## hawleyite (cadmium sulphide)
HSE06 results
lattice constant a: 5.887 Å
measured: a = 5.835 Å (X-ray diffraction)

## AgGaTe2 (I-42d)
PBEsol results
lattice constant a: 6.272 Å
lattice constant c: 12.132 Å
measured: a = 6.301, c = 11.96 Å (chalcopyrite, 298 K)

## orthorhombic I (Cmce)
revTPSS results
volume: 45.5 Å³/atom
measured: volume 41.15 Å³/atom (100 K, diffraction)

## Laves phase CsBi2 (Fd-3m)
MS2 results
energy of formation: -0.36 eV/atom

## Sb5O7I (P21/c)
SCAN results
energy of formation: -1.22 eV/atom

## SnF4 (I4/mmm)
revPBE results
remark: it relaxed far from the starting structure
computed least direct gap: 3.95 eV

## sodium bromate (P213)
vdW-DF3-opt2 results
bulk modulus: 33 GPa
measured: bulk modulus 30.9 GPa (single crystal, 298 K, from single-crystal elastic constants)

## ruthenium diselenide (Pa-3)
r2SCAN+D4 results
energy of formation: -0.56 eV/atom
measured: formation enthalpy -38.6 kcal/mol (298 K)